First-principles data

Task: estimate the r2SCAN+rVV10 result for Sn<sub>2</sub>GeBr<sub>6</sub> (P-31m, No. 162).
Answer: cell volume per atom 32.3 Å3/atom

Task: estimate the HSE06 hybrid DFT result for ScZrIrAg (F-43m, No. 216).
Answer: near-Fermi-level density of states (DOS, window half-width ≈ 0.2 eV) 0.653 states/eV per atom and mean carrier speed at the Fermi energy 3.686 10⁵ m/s

Task: estimate the r2SCAN meta-GGA result for a neutral missing B atom (VB) in SrIr<sub>2</sub>B<sub>2</sub> (Fddd, No. 70) (30-atom supercell, elemental reference states).
Answer: ΔE<sub>f</sub> 2.62 eV

Q: What does r2SCAN meta-GGA give for a film with its surfaces parallel to the (10-10) planes of Hf<sub>2</sub>Co<sub>3</sub>Ge (~9 Å thick, indexed on the ordered crystal's axes)?
A: The near-Fermi-level density of states (DOS, window half-width ≈ 0.2 eV) is 0.942 states/eV per atom.

Q: What does r2SCAN meta-GGA give for a neutral missing Al atom (VAl) (next to 8 Al, 3 Mo and 1 Ta) in TaNbMoAl<sub>9</sub> (Cm, No. 8) (36-atom supercell)?
A: The average outward displacement of the defect's nearest neighbors is -0.043 Å and the largest displacement of a host atom is 0.172 Å.

Task: estimate the HSE06 hybrid DFT result for the (001) surface of Sr3In2P4 (Pnnm) (4.3 Å film).
Answer: ⟨d<sub>NN</sub>⟩ 2.641 Å, vertical distance between the film's topmost and bottommost nuclei 2.276 Å and minimum atomic pair distance r<sub>min</sub> 2.479 Å

Q: What does rVV10 give for Cu on the Ni site (CuNi) in nickel selenide (NiSe) (R-3m, No. 166) (1-in-14 replacement)?
A: The substitutional energy is 0.34 eV.

Task: estimate the DFT (PBEsol) result for RaCaScSbO<sub>6</sub> (F-43m, No. 216).
Answer: cell volume per atom 13.5 Å3/atom

Q: What does r2SCAN+D3(BJ)-ATM give for neutral interstitial N (N<sub>i</sub>) in ScZr<sub>6</sub>N<sub>8</sub> (Fm-3m, No. 225) (30-atom supercell, elemental reference states)?
A: The ΔE<sub>f</sub> is 3.15 eV.

Task: estimate the r2SCAN meta-GGA result for a neutral Ga-on-Y antisite defect (GaY) in Y<sub>2</sub>PtCu<sub>4</sub>Ga<sub>3</sub> (P-4m2, No. 115) (30-atom supercell, elemental reference states).
Answer: ΔE<sub>f</sub> 3.10 eV

Q: What does DFT (PBEsol) give for a (110)-oriented surface of elpasolite Rb<sub>2</sub>NaNiF<sub>6</sub> (11.8 Å thick)?
A: The total magnetic moment per atom is 0.10 μ_B/atom.

Q: What does r2SCAN+rVV10 give for Fe substituting for Ni in Sc4IrNi2Cu (R-3m) (12.5% Fe)?
A: The near-Fermi-level density of states (DOS, window half-width ≈ 0.4 eV) is 0.556 states/eV per atom.

Q: What does SCAN give for AgSn<sub>4</sub> (Ccce, No. 68)?
A: The near-Fermi-level density of states (DOS, window half-width ≈ 0.4 eV) is 0.411 states/eV per atom.

Experiment gives AlP (F-43m) a band gap of 2.45 eV (300 K, indirect absorption edge).
Q: What does MS1 give for NiAs-type aluminum phosphide (P6<sub>3</sub>/mmc, No. 194)?
A: The calculated band gap is 0.00 eV.

Q: What does HSE06 hybrid DFT give for BaIr<sub>2</sub>Ga<sub>5</sub> (C2/m, No. 12)?
A: The calculated band gap is 0.00 eV.

Q: What does r2SCAN meta-GGA give for molybdenum diphosphide (MoP<sub>2</sub>) (Cmc2<sub>1</sub>, No. 36)?
A: The near-Fermi-level density of states (DOS, window half-width ≈ 0.4 eV) is 0.166 states/eV per atom.

Task: estimate the HSE06 hybrid DFT result for a (100)-oriented surface of Cu<sub>2</sub>AlTeSe<sub>2</sub> (Cmc2<sub>1</sub>, No. 36) (5.9 Å thick).
Answer: near-Fermi-level density of states (DOS, window half-width ≈ 0.2 eV) 0.714 states/eV per atom

Q: What does HISS give for a (001)-oriented surface of pyrite-type GeN<sub>2</sub> (Pa-3, No. 205) (7.0 Å thick)?
A: The calculated minimum vertical band gap is 3.351 eV.

Q: What does r2SCAN meta-GGA give for a neutral Ir-on-Ru antisite defect (IrRu) in RuIr<sub>3</sub> (Pm-3m, No. 221) (32-atom supercell)?
A: The average outward displacement of the defect's nearest neighbors is 0.009 Å and the largest displacement of a host atom is 0.009 Å.

Task: estimate the DFT (PBEsol) result for a neutral Pd-on-Zn antisite defect (PdZn) (4-fold site) in Sr<sub>2</sub>Pd<sub>2</sub>Zn<sub>3</sub> (C2/m, No. 12) (28-atom supercell).
Answer: near-Fermi-level density of states (DOS, window half-width ≈ 0.4 eV) 0.436 states/eV per atom

Experiment gives NbCo2Al (Fm-3m) a saturation moment per atom of 0.3375 μB.
Q: What does DFT-LDA give for Heusler NbCo2Al (Fm-3m)?
A: The total magnetic moment per atom is 0.45 μ_B/atom.

Task: estimate the DFT (PBEsol) result for Rb<sub>2</sub>FeSe<sub>2</sub>O<sub>6</sub> (R-3m, No. 166).
Answer: calculated largest gap near E<sub>F</sub> 0.921 eV and calculated HOMO-LUMO energy gap ΔE<sub>HL</sub> 0.148 eV

Task: estimate the r2SCAN-L result for a neutral missing Ca atom (VCa) in ordered Sr<sub>0.5</sub>Ca<sub>0.5</sub>CuP (P-3m1, No. 164) (24-atom supercell).
Answer: near-Fermi-level density of states (DOS, window half-width ≈ 0.4 eV) 0.223 states/eV per atom

Task: estimate the r2SCAN meta-GGA result for neutral interstitial Se (Se<sub>i</sub>) in ordered SnS<sub>0.75</sub>SeTe<sub>0.25</sub> (R3m, No. 160) (24-atom supercell).
Answer: largest displacement of a host atom 0.170 Å